{"compound": "Na2Si2O5", "space_group": "Aem2", "experiment": "Na2Si2O5 (phase not stated): formation enthalpy -2470.1 kJ/mol, or -2.8445 eV/atom (298.15 K, solution calorimetry)", "method": "DFT (r2SCAN)", "formation enthalpy [eV/atom]": -2.71}
{"compound": "PdSn2", "space_group": "P4/mbm", "experiment": "PdSn2 (I41/acd): formation enthalpy -150 kJ/mol (at 300 K, by direct drop calorimetry)", "method": "DFT (r2SCAN)", "formation enthalpy [eV/atom]": -0.34}
{"compound": "rhombohedral NaAlS2", "space_group": "R-3m, No. 166", "method": "DFT (r2SCAN)", "formation enthalpy [eV/atom]": -1.38}
{"compound": "orthorhombic ScVO4", "space_group": "Cmcm, No. 63", "method": "DFT (r2SCAN)", "formation enthalpy [eV/atom]": -3.12}
{"compound": "orthorhombic TiCrIn5", "space_group": "Cmmm, No. 65", "method": "revTPSS", "formation enthalpy [eV/atom]": -0.01}
{"compound": "monoclinic Zn2Ge3O8", "space_group": "C2/c, No. 15", "method": "DFT (r2SCAN)", "formation enthalpy [eV/atom]": -1.73}
{"compound": "rhombohedral Ba2Th2SbAs3", "space_group": "R-3m, No. 166", "method": "r2SCAN+rVV10", "formation enthalpy [eV/atom]": -1.47}
{"compound": "tetragonal CsNbO3", "space_group": "P4mm, No. 99", "method": "r2SCAN+rVV10", "formation enthalpy [eV/atom]": -2.73}